First-principles data

DFT-HSE06 gives Cs2MoOF5 (space group I4mm) (remark: without LO-TO splitting) a highest zone-center phonon frequency of 990 cm⁻¹.
DFT-PBEsol gives CsYSe2 (space group R-3m) a lowest optical phonon at the zone centre (negative if imaginary) of 57.96 cm⁻¹, a mean electronic relative permittivity of 5.831, a mean lattice thermal conductivity at 300 K of 2.487 W/(m K), a lattice thermal conductivity across the c axis at 300 K of 2.784 W/(m K), a lattice thermal conductivity along the c axis at 300 K of 1.893 W/(m K) and a mean lattice thermal conductivity at 300 K with a single isotope of each element of 2.500 W/(m K).
DFT-r2SCAN gives V2Mn (space group I4/mmm) (ε_biax = -0.5% in the (110) plane) a strain normal to the (110) plane of 0.459 %.
rVV10 predicts that ICl (space group P2_1/c) has a lowest optical phonon at the zone centre (negative if imaginary) of 27.08 cm⁻¹.
DFT-r2SCAN predicts that Zn2GeSiSbAs3 (space group P1) has a hole mass (harmonic mean over directions) of 0.128 m_e, a highest zone-centre vibration of the computed cell of 376.1 cm⁻¹ and an energy of mixing from Zn2GeSiAs4 and Zn2GeSiSb4 in the I-4 structure of 19.12 meV/atom.
DFT-PBEsol predicts that Cu2GeS2Te (space group Imm2) (+1% uniaxial strain along [010]) (remark: doubtful: the gap is so narrow that the bands may be crossed or inverted) has a theoretical band gap of 0.07 eV.
DFT-PBEsol predicts that CuGeNO (space group Pmmn) has a volume of 10.3 Å³ per atom.
r²SCAN+D4 gives RbAg3Te2 (space group P-3m1) a mean electron effective mass of 0.64 electron masses.
DFT-r2SCAN predicts that ordered Mg0.25Zn1.75Ge (space group P-43m) has a volume of 18.1 Å³ per atom.
DFT-PBEsol gives Cd4Zn3S5Te2 (space group R3m) a volume of 24.6 Å³ per atom.
SG4 gives ZrPdAg (space group I4mm) a density of states within about 0.4 eV of the Fermi level of 0.481 states/eV per atom.
DFT-PBEsol predicts that HfO2 (space group P42/nmc) has a volume of 10.8 Å³ per atom. In the lab, HfO2 (P21/c) shows a volume of 11.53 Å³/atom (diffraction).
BEEF-vdW predicts that Sc4TiVNi6 (space group C2/m) has a volume of 15.2 Å³ per atom.
PET-OMat-S (machine-learned potential) predicts that Pb4SSe2Te (space group R3m) has a bulk modulus of 43 GPa.
vdW-DF2 predicts that In4AsSb3 (space group Pmm2) has a lowest optical phonon at the zone centre (negative if imaginary) of 31.31 cm⁻¹.
DFT-PBEsol predicts that RbTaF6 (space group Fm-3m) (ε = +2% along [001], all other strain components zero) has a lowest optical phonon at the zone centre (negative if imaginary) of 20.96 cm⁻¹, a mean electronic relative permittivity of 1.694, a long-wavelength refractive index (mean over directions) of 1.301 and a birefringence (extraordinary less ordinary index) of -0.003.